DFT results

compound, symmetry, system, functional, remark, volume [Å3/atom], measured
GaAlTeS, "P3m1, trigonal", -, rev-vdW-DF2, -, 26.4, -
Ba2LuBiO6, Fm-3m, -, BLYP+D3, -, 16.5, -
Zr₃As₄, "I4̄3d, cubic", -, DFT (PBEsol), -, 18.8, -
Ba₂Ag₅LaSe₅S, "Cm, monoclinic", (010) in-plane biaxial strain of -0.5%, r2SCAN meta-GGA, -, 26.0, -
Ag₂ZnSe₄, "I4₁/a, tetragonal", -, DFT (PBEsol), -, 20.9, -
Ag₅Cu, "P3̄m1, trigonal", -, optB88-vdW, -, 16.7, -
Sc₂S, "P4/nmm, tetragonal", -, HSE06 hybrid DFT, -, 20.3, -
Zr₂Si (dizirconium silicide), "P6̄2m, hexagonal", -, optB86b-vdW, -, 19.6, Zr2Si (I4/mcm): volume 19.39 Å³/atom (diffraction)
Rb₂KInBr₄, "P2/m, monoclinic", +2% uniaxial strain parallel to [001], WC, -, 38.0, -
SrNi₂Zn₃, "P6/mmm, hexagonal", -, WC, -, 16.1, -
Al, Cmcm, -, MS-PBEl, -, 17.6, Al (Fm-3m): volume 16.60 Å³/atom (diffraction)
SrCa₃O₄, "Pm3̄m, cubic", (001) in-plane biaxial strain of +2%, rigid-ion Morse (force field), -, 15.0, -
In₂Ga₂As₃P, "C2, monoclinic", -, PET-OMAD-S (machine-learned potential), -, 24.6, -
Pt8NiAu, P4/m, -, HSE06 hybrid DFT, doubtful, 15.2, -
Ba₅In, "P4/mmm, tetragonal", (100) in-plane biaxial strain of -1.2%, HSE12, -, 57.6, -
LiAlGe, F-43m, -, optB88-vdW, -, 18.4, "volume 17.81 Å³/atom (293 K, diffraction)"
SrCdSi, P63/mmc, -, SCAN, -, 26.2, -
Pd₆GeSi₂, "P6̄, hexagonal", -, BEEF-vdW, -, 15.0, -
SrCaBi₂O₆, "R3, rhombohedral", -, r2SCAN meta-GGA, -, 15.3, -
InGaN₂, "R3̄m, rhombohedral", at 6 gigapascals, r2SCAN meta-GGA, -, 10.7, -
SrMg₂InAl, "I4mm, tetragonal", -, SCAN, -, 26.5, -
KClF6, R-3, -, r2SCAN+D4, -, 13.8, -
LuRu₂B₂, "I4/mmm, tetragonal", -, SevenNet-l3i5 (machine-learned potential), doubtful: this method may have relaxed the cell to another structure than the given one, 12.6, -
TiRhGa, "P6₃/mmc, hexagonal", -, OFR2, -, 14.3, -